First-principles data

Ta3PdAu2Zn6 (Cmmm, #65); PBEsol; V/N 15.2 Å3/atom
Sc2MnNiO6 (P21/c, #14); PBEsol; V/N 9.6 Å3/atom
CoPtBr6 (C2/m), no spin; rVV10; V/N 27.0 Å3/atom
Ga2O3 (Pnma, #62); r2SCAN+D3(BJ); V/N 11.3 Å3/atom [measured: Ga2O3 (C2/m): volume = 10.44 Å³/atom (273 K, diffraction)]